First-principles data

Cu6Br5Cl in P31m; PBE; volume: 22.9 Å³/atom
InGaAsP in Pmm2, neutral Ga vacancy (site 2 of 3), 24-atom cell, from the pure elements; optB86b-vdW (remark: doubtful: it includes the strain energy of another functional's geometry); formation energy: 3.50 eV
InGaSe2 in R3m, sheet, 2 layers; PBE+D3(BJ); mean distance to the nearest neighbour: 2.573 Å; height between the outermost atoms: 13.30 Å; mean spacing of the layers: 8.172 Å
Ni2 Pd4 Si3 (010) in #38, thickness t = 5.3 Å; r²SCAN; computed band gap: 0.00 eV
Al1 In1 N2 (110) in #122, thickness t = 6.6 Å; HSE06; computed band gap: 2.16 eV [experiment: Al0.5In0.5N (alloy, wurtzite, P63mc): optical gap 2.56 eV (film, sputtered on sapphire, degenerate n-type 10^20-10^21 cm-3, Burstein-Moss shifted)]
Cl2 Cs1 O6 Rb1 in #160, neutral Cl vacancy defect (site 2 of 2), 30-site supercell; PBE+D3(BJ); computed widest gap near the Fermi level: 2.669 eV; computed gap between filled and empty levels: 1.195 eV
Ga1 N3 Y2 in #146; PBEsol; computed band gap: 1.58 eV
O4 Sc1 Ta1 in #30, Hf atom occupying a Sc lattice site, site fraction 1/4; r2SCAN+D3(BJ)-ATM; substitution energy: 1.42 eV
Mo1 N2 Nb1 in #44; PBE; density of states within about 0.4 eV of the Fermi level: 0.399 states/eV per atom
Ag3 As1 Ca3 P2 in #189; PET-MAD-S 1.6 (machine-learned potential); lowest optical phonon at the zone centre (negative if imaginary): 73.79 cm⁻¹
Mo1 O9 Re2 in #65, Br atom occupying an O lattice site (site 3 of 4), site fraction 1/18; PBE (remark: doubtful); substitution energy: 5.44 eV
Cd3 S2 Se1 in #8, Te atom occupying a Se lattice site (site 1 of 2), site fraction 1/6; PBE (remark: doubtful: it includes the strain energy of another functional's geometry); substitution energy: 0.52 eV
C3 Ge1 in #115; MACE-MPA-0 (machine-learned potential); bulk modulus: 207 GPa
Ge1 Pt2 Si1 in #51; WC (remark: doubtful: it includes the strain energy of another functional's geometry); formation energy: -0.47 eV/atom
Bi1 C2 V1 in #186; PBE+D3(BJ); volume: 16.5 Å³/atom
Co1 Ge1 Ir1 Si1 in #4; PET-OMat-S (machine-learned potential) (remark: without LO-TO splitting); highest zone-center phonon: 417 cm-1
Ge2 O8 Si1 Zr1 in #10; MACE-MPA-0 (machine-learned potential); volume: 10.1 Å³/atom
Al1 As2 Ga2 Sb1 in #8; LDA (remark: doubtful: the gap is so narrow that the bands may be inverted); electron effective mass: 0.02 m_e
Mo1 Si6 Ti2 (001) in #21, thickness t = 19.4 Å; LDA; work function: 3.95 eV
Al1 N1, C atom occupying a N lattice site, 2.78% C-doped; r²SCAN; computed widest gap near the Fermi level: 3.570 eV; computed gap between filled and empty levels: 0.782 eV [experiment: undoped Al1 N1 (adamantine, P63mc): band gap 6.2 eV (300 K)]
β-cristobalite SiO2 (110) in #122, thickness t = 5.3 Å; PBEsol; electron affinity: 3.30 eV [experiment: SiO2 (amorphous): electron affinity 0.9 eV (300 K, approximate)]
Al1 Bi1 In1 P1 in #8; r2SCAN+rVV10; volume: 28.4 Å³/atom
Mg2 O6 Si1 Ti1 in #146, neutral Mg-on-Ti antisite, 40-atom host supercell, chemical potentials taken from the elemental phases; PBEsol; formation energy: 6.47 eV
Cd1 Se2 Te1 Zn2 in #156; Stillinger-Weber (force field); shear modulus (Hill average): 31.29 GPa; Young's modulus (Hill average): 81.10 GPa; elastic constant C11: 112.5 GPa; elastic constant C12: 47.10 GPa; elastic constant C13: 40.86 GPa; elastic constant C33: 112.9 GPa
TaWO4 in I41md; PBEsol; lattice constant a: 6.937 Å; lattice constant c: 5.688 Å; density: 10.40 g/cm³; mean distance to the nearest neighbour: 1.990 Å; shortest distance between two atoms: 1.940 Å
Li1 Mg2 (10-10) in #164, thickness t = 10.9 Å; PBE; density of states within about 0.2 eV of the Fermi level: 0.466 states/eV per atom
4H-Ge (0001), 6.6 Å film with H-terminated surfaces; PBE; computed smallest direct gap: 0.794 eV
Nb1 Ti3 in #139; PBEsol; volume: 16.8 Å³/atom
PtNiSi in F-43m, (110) surface, 7.7 Å film; PBEsol; work function: 5.07 eV
Ga1 N1, (110)-oriented film, ≈11-Å-thick layer; PBE+D4; electron affinity: 4.18 eV
orthorhombic GeS in #62; r²SCAN (remark: doubtful); hole mass (harmonic mean over directions): 0.500 m_e [experiment: hole mass 1.59 m_e (orthorhombic layered, along b, 77 K, ARPES)]
C4 Mo1 Ta2 W1 in #38, neutral C vacancy defect (next to 1 Mo, 3 Ta and 2 W), 24-atom host supercell, chemical potentials taken from the elemental phases; PBEsol; formation energy: 1.40 eV